First-principles data

formula  symmetry  functional  V/N [Å³/atom]  measured
YbMgGa4  P-6m2  DFT-r2SCAN  18.9  -
triclinic C<sub>11</sub>H<sub>15</sub>N<sub>5</sub>OS<sub>2</sub>  P-1  r²SCAN+rVV10  9.9  -
orthorhombic Fe<sub>4</sub>KRbS<sub>6</sub>  Amm2  DFT-r2SCAN  23.6  -
Hf2Co3Ga  P63/mmc  DFT-r2SCAN  14.3  -
monoclinic CuNiCa<sub>2</sub>  P2<sub>1</sub>/m  DFT-r2SCAN  22.5  -
monoclinic Fe<sub>3</sub>BaCsF<sub>12</sub>  C2/c  r²SCAN+U  15.9  volume 15.68 Å³/atom (130 K, diffraction)
monoclinic cobalt(II) metavanadate  C2/c  r²SCAN+U  13.3  CoV2O6 (C2): volume 11.12 Å³/atom (diffraction)
La2NiCu3As4  P-4m2  DFT-r2SCAN  18.0  -
tetragonal Sc<sub>2</sub>P  P4/nmm  DFT-r2SCAN  18.6  -
Cs3Au3Bi2  R-3m  r²SCAN+rVV10  36.8  -
ZrSnS2  P63/mmc  DFT-r2SCAN  23.7  -
cubic Mo<sub>2</sub>WNb  F-43m  DFT-r2SCAN  16.2  -
orthorhombic Ga<sub>4</sub>Pd<sub>3</sub>Ca<sub>2</sub>  Cmce  DFT-r2SCAN  18.3  -
tetragonal Tl<sub>2</sub>Na  I4/mmm  DFT-r2SCAN  28.0  -
tetragonal SnRu<sub>5</sub>Nb<sub>2</sub>B<sub>2</sub>  P4/mbm  DFT-r2SCAN  13.4  -
SrLa5Au6  Cmmm  DFT-r2SCAN  26.9  -